GGA-PBE predicts that Sr (space group Im-3m) has a calculated band gap of 0.00 eV. In the lab, Sr (fcc, Fm-3m) shows a band gap of 0 eV (a metal, no gap).
GGA-PBEsol gives hexagonal SrGa2 (space group #191) a calculated band gap of 0.00 eV.
LDA (VWN) gives rhombohedral RbLaO2 (space group #166) a calculated band gap of 3.28 eV.
PBE0 predicts that B3 ZnO (under uniaxial strain of -3% in the [111] direction) has a calculated band gap of 3.06 eV. In experiments on unstrained ZnO (zinc blende, F-43m), the band gap is 3.27 eV.
GGA-PBEsol predicts that tetragonal Al2BAs3 (space group #119) (under biaxial strain of -1.5% in the (110) plane, other dimensions fixed) has a calculated band gap of 0.57 eV.
GGA-PBEsol gives orthorhombic CoB (space group #62) a calculated band gap of 0.00 eV. In experiments on CoB (Pnma), the band gap is 0 eV (a metal, no gap).
HSE06@PBE predicts that double perovskite Ba2MgWO6 (space group #225) has a calculated band gap of 4.70 eV.
GW (G0W0@PBE) predicts that AlSb (under 4 GPa pressure) has a calculated band gap of 1.63 eV. Experiment gives AlSb (F-43m) at ambient pressure a band gap of 1.6 eV.
PBE0 gives ScGaAlN3 (space group P3m1) a calculated band gap of 3.33 eV.
GLLB-SC predicts that wurtzite CdSe (space group P63mc) (at 1.5 GPa) has a calculated band gap of 1.59 eV. Experimentally, CdSe (hexagonal, P63mc) at ambient pressure has a band gap of 1.7 eV.
HSE06@PBE gives AlBN2 (space group Pm) (+5.4% shear strain between [010] and [100]) a calculated band gap of 2.78 eV.
GGA-PBEsol gives B2 MgAg (under biaxial strain of +2.4% in the (110) plane, other dimensions fixed) a calculated band gap of 0.00 eV. Experiment gives unstrained MgAg (Pm-3m) a band gap of 0 eV (metallic, no gap).
PBE0 predicts that cubic CsCdCl3 (under 0.5 GPa pressure) has a calculated band gap of 3.54 eV. In the lab, CsCdCl3 (P63/mmc) at ambient pressure shows an optical gap of 4.75 eV (optical absorption).
LDA predicts that cubic TiIn3N4 (space group #221) has a calculated band gap of 0.00 eV.
PBE0@PBE predicts that tetragonal LiBeAs (space group #129) has a calculated band gap of 2.28 eV.
PBE0 gives zinc-blende BP (space group #216) a calculated band gap of 2.75 eV. Experimentally, it has a band gap of 2.0 eV (298 K).
HSE06@PBE predicts that trigonal YAlN2 (space group #156) has a calculated band gap of 2.89 eV.
HSE06@PBE predicts that SrSe (space group Fm-3m) (on the lattice of SrS) has a calculated band gap of 2.80 eV. In the lab, unstrained SrSe (Fm-3m) shows a band gap of 3.81 eV (single crystal, optical spectra).
r²SCAN gives LaB6 (space group Pm-3m) (-2.4% biaxial strain in the (001) plane) a calculated band gap of 0.00 eV.
HSE06@PBE gives rock-salt AgCl a calculated band gap of 2.35 eV. Experimentally, AgCl (Fm-3m) has a band gap of 3.2 eV (indirect).
GGA-PBE gives rhombohedral BaSr2Al3Ge3H3 (space group #146) (remark: doubtful: the k-points may have missed a band edge, or a crossing of bands) a calculated band gap of 0.68 eV.
GW (G0W0@PBE) gives B1 CaS (+2.4% [001] uniaxial strain, lateral dimensions fixed) a calculated band gap of 4.11 eV. In the lab, unstrained CaS (Fm-3m) shows a band gap of 4.4 eV.
HSE gives CaO a calculated band gap of 5.32 eV. Experimentally, it has a band gap of 7.0 eV (NaCl type, approximate value).
GGA-PBE gives rhombohedral ordered CdSe0.5Te0.5 (space group #160) a calculated band gap of 0.19 eV.